Task: estimate the rVV10 result for ZnIn2P2I2 (R3m).
Answer: mass density 4.668 g/cm3, mean nearest-neighbour distance 2.688 angstrom, length of lattice vector a 4.166 angstrom, c-axis lattice parameter 86.73 angstrom and mean first-shell distance ⟨R⟩ for the I site 3.149 angstrom

In the lab, MgZn3O4 (alloy, P63mc) shows a band gap of 3.83 eV (film, optical absorption).
Task: estimate the GW (G0W0@PBE) result for MgZn3O4 (magnesium zinc oxide) (Cm).
Answer: theoretical energy gap 2.72 eV

Measurements on LaRu3Si2 (P6/mmm) at ambient pressure find a = 5.676, c = 3.558 Å (powder XRD at room temperature).
Task: estimate the DFT (PBE) result for LaRu3Si2 (P6/mmm) (at 8 GPa).
Answer: length of lattice vector a 5.609 angstrom, c-axis lattice parameter 3.557 angstrom, mass density 8.538 g/cm3, mean nearest-neighbour distance 2.544 angstrom, shortest Ru–neighbor distance in the first coordination shell 2.405 angstrom and maximum first-shell bond length around ruthenium 2.405 angstrom

Q: What does DFT-LDA give for alpha-germanium monosulfide?
A: The electron band mass is 0.25 m₀.

Q: What does r2SCAN meta-GGA give for Al4P2AsSb (Pmm2) (biaxial ε∥ = -3%, (010) plane) (remark: doubtful)?
A: The hole conductivity effective mass (directional harmonic mean) is 0.360 m₀.

Q: What does PET-OMat-S (machine-learned potential) give for CuAu-ordered Ga2PAs (P-4m2)?
A: The B0 is 66 GPa.

Task: estimate the DFT (PBEsol) result for AsMn2SbO6 (R3m) (+3% biaxial strain in (0001), no Poisson relaxation).
Answer: mean density of states in a window of roughly ±0.2 eV centred on EF 0.164 states/eV per atom, spin polarization near the Fermi level 100 % and highest spin moment of any atom 3.764 μB

Task: estimate the vdW-DF-C09 result for Mo4HgPb intermetallic (C2/m) (pressurized to 6 GPa).
Answer: average volume per atom 16.8 A^3/atom

Task: estimate the DFT (PBE) result for LaYAl2O6 (lanthanum yttrium aluminum oxide) (Pm).
Answer: average volume per atom 12.7 A^3/atom

Task: estimate the PET-OMat-S (machine-learned potential) result for Ga2NAs (P-4m2).
Answer: elastic stiffness c44 56.98 GPa

Task: estimate the DFT (PBE) result for WTi2CrN4 (tungsten titanium chromium nitride) (P-3m1) (remark: not the ground state).
Answer: net magnetic moment μ 0.26 μB per atom

Task: estimate the vdW-DF result for AgCuHgI4 (silver copper mercury iodide) (P222) (biaxial ε∥ = -1%, (001) plane).
Answer: theoretical Eg^dir 0.795 eV

Q: What does DFT (PBEsol) give for Al2CS (R3m) (biaxial ε∥ = -1.2%, (0001) plane)?
A: The average volume per atom is 15.2 A^3/atom.

Q: What does SevenNet-l3i5 (machine-learned potential) give for CoFe intermetallic (P-6m2) (-1.5% biaxial strain in (0001), no Poisson relaxation)?
A: The lowest q = 0 optical phonon frequency ν_opt (minus sign if imaginary) is 143.7 cm^-1.

Q: What does CHGNet 0.3.0+D3(BJ) (machine-learned potential) give for HfZrO4 (HZO) (P2_1)?
A: The average volume per atom is 11.7 A^3/atom.

Task: estimate the PW91 result for Zn2SnSiO6 (R3).
Answer: theoretical Eg^dir 2.622 eV